Computed values

GGA-PBEsol gives HfZrTi2O8 in Pm a lattice constant a of 5.624 Å, a lattice constant b of 3.352 Å and a lattice constant c of 7.205 Å.

GGA-PBEsol gives the (110) surface plane of tetragonal NbMoCr2N2 in #99 (6.4 Å thick film) (remark: doubtful) a computed band gap of 0.00 eV.

HSE06@PBE gives a 2D sheet of rhombohedral bismuth triiodide (1 layer thick) a computed band gap of 3.29 eV. In experiments on BiI3 (6-layer polytype, R-3), the band gap is 2.8 eV (film, 1 layer, scanning tunnelling spectroscopy).

r2SCAN+D3(BJ)-ATM predicts that the neutral V_{Mo} defect in Cr3Si-type Mo3Os (supercell of 32 atoms, under osmium-rich conditions) has a formation energy of 2.62 eV.

r²SCAN gives the neutral V_{Te} defect (site 4 of 4) in monoclinic SnGe4STe4 in #8 (30-atom cell, chemical potentials of the pure elements) a formation energy of 2.50 eV.

LDA gives monoclinic Ga3Te2Se in #8 a hole mass (harmonic mean over directions) of 0.275 m_e.

GGA-PBEsol predicts that a (110) film of CoAgAl2 (about 8 Å thick (on the ordered crystal's own axes)) (remark: doubtful) has a spin polarisation near the Fermi level of -5.40 %.

GGA-PBE gives monoclinic LaYAg2W4O16 in #5 (remark: doubtful: it includes the strain energy of another functional's geometry) a formation energy of -2.23 eV per atom.

GGA-PBEsol gives rhombohedral Li2Ag in #160 a density of states within about 0.2 eV of the Fermi level of 0.367 states/eV per atom and a mean Fermi velocity of 8.740 10⁵ m/s.

r2SCAN+rVV10 predicts that the (110) surface plane of face-centered cubic iridium (16.3 Å thick film) has a density of states within about 0.2 eV of the Fermi level of 1.137 states/eV per atom.

GGA-PBE gives the Cr_{Fe} defect in B2 CoFe (1 out of 16) (remark: doubtful) a density of states within about 0.4 eV of the Fermi level of 0.666 states/eV per atom.

GGA-PBEsol predicts that the (0001) surface of TaMo4 in R-3m (13.7 Å film) has a density of states within about 0.2 eV of the Fermi level of 0.722 states/eV per atom.

GGA-PBEsol gives monoclinic Sc5AlIn2N8 in #3 a formation energy of -1.37 eV per atom.

PET-OMAD-S+D3(BJ) (machine-learned potential) gives the (110) surface plane of zinc-blende mercury selenide (17.4 Å thick film) a surface energy of 0.39 J/m².

GGA-PBE predicts that the neutral V_{W} defect in 2H-tungsten diselenide in #194 (supercell of 24 atoms, under selenium-rich conditions) (remark: doubtful: it includes the strain energy of another functional's geometry) has a formation energy of 2.93 eV.

r²SCAN predicts that the (0001) surface plane of rhombohedral AuInSn in #166 (22.9 Å thick film) has a computed band gap of 0.00 eV.

GGA-PBEsol predicts that the (010) surface of PtGe2 in Pnnm (12.4 Å film) has a work function of 4.62 eV.

MS2 gives rhombohedral GaBSb2 in #160 a density of states within about 0.2 eV of the Fermi level of 0.037 states/eV per atom.

GGA-PBE predicts that the (010) surface plane of orthorhombic titanium dioxide in #62 (5.7 Å thick film) has a surface energy of 0.21 J/m². In the lab, TiO2 (rutile, P42/mnm) shows a mean surface energy of 2.2 J/m² (anhydrous surface).

PBE+D3(BJ) predicts that the F_{O} defect in tetragonal cadmium indate in #141 (1 out of 16) has a computed widest gap near the Fermi level of 0.810 eV and a computed gap between filled and empty levels of 0.000 eV.

PET-OMAD-S+D3(BJ) (machine-learned potential) predicts that monoclinic SnSSe in #11 has a volume of 22.4 Å³ per atom.

PBE+D3(BJ) predicts that a 2D sheet of 1T-titanium ditelluride (layer count 3) has a cleavage energy of 0.69 J/m².

MS2 predicts that a (10-10) film of In2BiTe3 (about 8 Å thick ({211} on the underlying cubic axes)) (remark: doubtful) has a density of states within about 0.2 eV of the Fermi level of 0.450 states/eV per atom.

GGA-PBEsol gives KLiTaNbO6 in R3 a volume of 12.3 Å³ per atom.

GGA-PBE predicts that the (100) surface plane of tetragonal CdZn4Te5 in #119 (6.6 Å thick film) has a mean distance to the nearest neighbour of 2.662 Å, a distance between the film's outermost nuclei of 4.982 Å and a shortest distance between two atoms of 2.629 Å.

HSE06 predicts that monoclinic Sb4Se3TeS2 in #8 (remark: doubtful: it includes the strain energy of another functional's geometry) has an energy of mixing from Sb4Se3Te3 and Sb4Se3S3 in the P-1 structure of -7.744 meV/atom.

rSCAN predicts that monoclinic ScInGa2Al2N6 in #8 (remark: doubtful: it includes the strain energy of another functional's geometry) has a formation energy of -1.01 eV per atom.

SCAN predicts that the (010) surface of Bi3SbSe3Te3 in Cm (6.3 Å film) has a work function of 4.98 eV.

HSE06 predicts that a 2D sheet of Cr2Cl3Br3 has a net magnetic moment of 0.75 μB per atom.

HSE06@PBE gives HfSn2Se6 in C2/m a computed smallest direct gap of 1.139 eV.

GGA-PBEsol predicts that a (001) slab of cobalt aluminide (film thickness ~12 Å, plane indexed on the ordered lattice, Ti replacing the outermost Al atoms) has a mean distance to the nearest neighbour of 2.423 Å, a height between the outermost atoms of 10.24 Å and a distance from a replaced site to the nearest atom of the rest of the film of 2.400 Å.

MACE-MPA-0 (machine-learned potential) predicts that the (10-10) surface of SiC in P63/mmc (7.5 Å film) has a surface energy of 1.65 J/m². Experimentally, SiC (phase not stated) has a mean surface energy of 2.8 J/m² (ceramic).